{"formula": "zinc tungstate (ZnWO4)", "sg": "P2/c", "xc": "HSEsol", "Debye temperature θD [K]": 411}
{"formula": "chalcopyrite CdSnP2", "sg": "I-42d", "xc": "PBE0", "Debye temperature θD [K]": 297, "lab value": "Debye temperature = 264 K (chalcopyrite)"}
{"formula": "Ga4Mn", "sg": "Im-3m", "xc": "r2SCANh", "Debye temperature θD [K]": 390, "lab value": "Debye temperature = 389 K (cubic PtHg4 type, calorimetric, relaxation calorimetry)"}
{"formula": "La3Te4", "sg": "I-43d", "xc": "HSE06+D3", "Debye temperature θD [K]": 223, "lab value": "Debye temperature = 205 K (calorimetric, low-temperature heat capacity)"}
{"formula": "hcp technetium", "sg": "P63/mmc", "xc": "PBE0", "Debye temperature θD [K]": 478, "lab value": "Debye temperature = 411 K (A3)"}
{"formula": "B20 iron germanide", "sg": "P213", "xc": "r2SCANh", "Debye temperature θD [K]": 375, "lab value": "Debye temperature = 390 K (cubic B20, single crystal, calorimetric, low-temperature specific heat)"}
{"formula": "YB6", "sg": "Pm-3m", "xc": "r2SCAN0", "Debye temperature θD [K]": 729, "lab value": "Debye temperature = 706 K (CaB6-type cubic, single crystal, calorimetric, low-temperature specific heat)"}
{"formula": "Mn2SiO4", "sg": "Pnma", "xc": "PBE0", "Debye temperature θD [K]": 521, "lab value": "Debye temperature = 533 K (single crystal, from elastic constants, mean sound speed from measured single-crystal elastic constants)"}
{"formula": "marcasite-type FeSe2", "sg": "Pnnm", "xc": "HSEsol", "Debye temperature θD [K]": 499, "lab value": "Debye temperature = 366 K (calorimetric, low-temperature limit)"}
{"formula": "LaOs4Sb12", "sg": "Im-3", "xc": "r2SCAN", "Debye temperature θD [K]": 289, "lab value": "Debye temperature = 270 K (single crystal, calorimetric, relaxation calorimetry)"}
{"formula": "rhombohedral Bi2Te3", "sg": "R-3m", "xc": "r2SCANh", "Debye temperature θD [K]": 131, "lab value": "Debye temperature = 155 K (calorimetric, near 0 K, from T^3 law)"}
{"formula": "cubic BaSnO3", "sg": "Pm-3m", "xc": "r2SCAN", "Debye temperature θD [K]": 518, "lab value": "Debye temperature = 522 K (ceramic, from elastic constants, 95% dense, ultrasonic pulse-echo)"}